Within PBE+D3, rhombohedral KBiO2 (R-3m) is found to have a hole effective mass (harmonic mean over directions) of 2.201 mₑ.

YReFe2Si2 (Cmmm) was studied in DFT-PBE, where its ρ equals 8.186 g/cm³, its avg. NN distance r_NN equals 2.497 Å, its lattice constant a equals 5.096 Å, its unit-cell edge length b equals 9.418 Å, its c-axis lattice parameter equals 3.744 Å and its mean bond length between the Fe site and its 8 nearest neighbours equals 2.487 Å.

tetragonal Ba6TiSiO10 (I-42m) was studied in MACE-MPA-0 (machine-learned potential), where its lowest q = 0 optical phonon frequency ν_opt (minus sign if imaginary) equals -34.65 cm⁻¹.

Within PBE+D3(BJ), monoclinic GaB5N3Sb3 (C2) (P = 3 GPa) is found to have a cell volume per atom of 17 Å³ per atom.

trigonal Ba2SbNbSe6 (P-3m1) was studied in PET-MAD-S 1.6 (machine-learned potential), where its second-order elastic constant C11 equals 60.19 GPa, its second-order elastic constant C12 equals 25.03 GPa, its second-order elastic constant C13 equals 8.04 GPa, its second-order elastic constant C33 equals 37.79 GPa and its second-order elastic constant C44 equals -6.93 GPa.

Within r²SCAN+D3(BJ), trigonal Cu2InScO4 (P-3m1) is found to have a Hill-averaged shear modulus G_H of 43.77 GPa, a Young's modulus (Voigt–Reuss–Hill average) of 119.6 GPa, a second-order elastic constant C11 of 209.8 GPa, a second-order elastic constant C12 of 78.84 GPa and a second-order elastic constant C13 of 111.3 GPa.

Within rSCAN, monoclinic HfNbO4 (Pc) (remark: doubtful: it includes the strain energy of another functional's geometry) is found to have a formation energy from the elements of -3.3 eV per atom.

spinel cobalt(II) orthosilicate (biaxially strained by +1.6% in the (110) plane) was studied in PET-OMat-S (machine-learned potential), where its cell volume per atom equals 10 Å³ per atom. Experimentally, unstrained Co2SiO4 (Pnma) has a volume of 10.51 Å³/atom (2 K, diffraction).

Within DFT-PBEsol, spinel magnesium chromite (lattice parameters set to MgTi2O4 values) is found to have a Poisson's ratio ν_H in the Hill approximation of 0.297, a v_L (polycrystal) of 7.770 km/s, an isotropic aggregate V_S of 4.176 km/s and a θ_D from elastic constants of 630.1 K.

orthorhombic Hf2ZrTi2N5 (Imm2) (biaxially strained by +1% in the (001) plane) was studied in DFT-PBEsol, where its maximum first-shell Hf–neighbour separation r_max equals 2.235 Å and its ε_zz (z normal to the (001) plane) equals -0.678 %.

Within SevenNet-0 (machine-learned potential), NiGe (P213) is found to have a formation energy from the elements of -0.2 eV per atom.

TaWCo (P3m1) was studied in DFT-r2SCAN, where its magnetic moment equals 0.5 μB/atom.

Within DFT-r2SCAN, trigonal HfCrCN (P3m1) is found to have a cell volume per atom of 10 Å³ per atom.

tetragonal Sr2MnO4 (I4/mmm) was studied in WC (remark: not the ground state; doubtful: it includes the strain energy of another functional's geometry), where its formation energy from the elements equals -2.8 eV per atom.

monoclinic NbTi3O8 (C2/m) (biaxially strained by +2.4% in the (100) plane) was studied in GFN1-xTB (tight binding), where its cell volume per atom equals 10 Å³ per atom.

rhombohedral MgY4ScRu2 (R-3m) was studied in PET-OMat-S (machine-learned potential) (remark: without LO-TO splitting), where its highest optical phonon frequency at Γ equals 251 cm⁻¹.